Formula; Symmetry; Case; Theory; Remark; Atomic volume [A^3/atom]; lab value
rhombohedral In2Al3P2Sb3; R3m; -; PBEsol; -; 28; -
tetragonal Tl2VSCl5; I4mm; +1% biaxial strain parallel to (001); HSE06; -; 27; -
monoclinic magnesium germanide (Mg2Ge3); C2/m; -; PET-OMat-S (machine-learned potential); doubtful: it relaxed to a cell whose proportions differ from the given one's by over 8%; 20; -
tetragonal Cr-Co compound Cr2Co3; I4/mmm; under an applied pressure of 5 GPa; MEAM (force field); -; 11; -
CoPtRu2Al4; P4mm; -; PBEsol; -; 13; -
trigonal BaTiAs2O8; P-3; +4.5% biaxial strain parallel to (0001); PBEsol; -; 15; -
rhombohedral C4Cl3CoO4Pb; R3; -; HSE06+D3(BJ); -; 20; -
orthorhombic Pt-Ni compound Pt5Ni3; Cmmm; nonmagnetic calculation; PBEsol; -; 13; -
tetragonal vanadium arsenide (VAs); I41md; -; PBEsol; -; 15; -
monoclinic C5Cl3MnO5Sn; P21/c; -2% biaxial strain parallel to (001); rVV10; -; 19; unstrained C5Cl3MnO5Sn (P21/c): volume = 20.69 Å³/atom (diffraction)
zinc-blende CdSe; F-43m; +0.8% biaxial strain parallel to (110); HSE06; -; 29; unstrained CdSe (P63mc): volume = 28.05 Å³/atom (diffraction)
rhombohedral silver chromium niobium sulfide (Ag2Cr3NbS8); R-3m; parallel magnetic moments; PBEsol; -; 18; -